Calculated properties

Q: What does PET-OMAD-S+D3(BJ) (machine-learned potential) give for ordered In₀.₂₅Ga₀.₇₅Se₀.₂₅S₀.₇₅ (space group P3m1, #156) (remark: without LO-TO splitting)?
A: The top zone-centre optical mode is 343 cm-1.

Q: What does MACE-MPA-0 (machine-learned potential) give for a 2D sheet of palladium niobium sulfide (PdNb₂S₆) (biaxial strain ε∥ = -1%)?
A: The E(ε) − E(0) is 2.646 meV/atom and the avg. in-plane σ2D (tension > 0) is -1.266 N/m.

Task: estimate the HSE06@PBE result for HfSi₂N₄ (space group Pm, #6) (uniaxial strain ε = -3% along [010]).
Answer: calculated band-gap energy 3.49 eV

Q: What does revPBE give for yttrium indium gallium oxide (YInGa₂O₆) (space group R3, #146)?
A: The volume is 12.3 Å^3/atom.

Q: What does GFN1-xTB (tight binding) give for SC16 GaAs (at a pressure of 3 GPa)?
A: The volume is 21.0 Å^3/atom.
In the lab, GaAs (F-43m) at ambient pressure shows a volume of 22.59 Å³/atom (diffraction).

Task: estimate the PET-OMat-S (machine-learned potential) result for NaLaPt₁₀ intermetallic (space group P6/mmm, #191) (remark: without LO-TO splitting).
Answer: top zone-centre optical mode 232 cm-1

Task: estimate the PBEsol result for OsSe2 (space group Pnnm).
Answer: calculated Eg (direct) 0.800 eV

Task: estimate the PBEsol result for HfVMo₂ intermetallic (space group P2/m, #10).
Answer: transverse acoustic velocity vT in polycrystalline form 2.275 km s⁻¹ and Debye temperature from elastic constants 303.8 K